YTlSSe (space group P6₃mc, hexagonal) by DFT-HSE06 => calculated smallest direct gap 3.105 eV, hole mass (harmonic mean over directions) 0.313 m_e
SiGe (space group Fmmm), (110) surface, 12.7 Å film, hydrogen-capped by HSEsol => calculated smallest direct gap 1.537 eV
BaI₄ (space group P1̄, triclinic) by DFT-PBEsol => calculated smallest direct gap 1.642 eV
GaAlNSb (space group Cc, monoclinic), (010) facet, 7.5 Å film by DFT-HSE06 => calculated smallest direct gap 1.254 eV
RbCaBrI₂ (space group P2₁/m, monoclinic), (010) facet, 4.6 Å film by HISS => calculated smallest direct gap 5.451 eV
BaSrMgAs2 (space group Cmc21) by N12-SX => calculated smallest direct gap 1.718 eV
InHBr (space group C2/m), (001) surface, 8.9 Å film by DFT-HSE06 => calculated smallest direct gap 3.275 eV
CdZn₂SSe₂ (space group I4̄m2, tetragonal) by DFT-PBEsol => calculated smallest direct gap 1.030 eV
Hg2ZnSe3 (space group P3m1), (11-20) surface, 4.2 Å film by PBEsol+D3(BJ) => calculated smallest direct gap 1.621 eV
beta-PtO₂ (space group Pnnm, orthorhombic) by HISS => calculated smallest direct gap 3.043 eV
CdSnO₃ (space group R3c, rhombohedral), (112̄0) facet, 8.3 Å film by HISS+SOC => calculated smallest direct gap 3.082 eV; vs expt.: bulk CdSnO3 (Pnma): optical gap = 3.0 eV (at an unstated temperature)
CuBiO3, (001) film, about 13 Å thick (on the ordered crystal's own axes), with As for the outermost Bi by HSEsol+SOC => calculated smallest direct gap 1.787 eV
SnGe₄Se₄Te (space group R3m, rhombohedral), (112̄0) facet, 8.0 Å film by DFT-PBEsol => calculated smallest direct gap 0.748 eV
KAsSeO₆ (space group P312, trigonal), (112̄0) facet, 7.3 Å film by HSE12s => calculated smallest direct gap 4.583 eV
PbBiO2Cl (space group Cmcm), (110) surface, 15.3 Å film by DFT-r2SCAN => calculated smallest direct gap 2.706 eV; vs expt.: PbBiO2Cl (Cmcm): optical gap = 2.45 eV (at an unstated temperature, by diffuse reflectance, on a powder)
AcZnAsO (space group P4/nmm, tetragonal), (101) facet, 7.6 Å film by DFT-HSE06 => calculated smallest direct gap 1.686 eV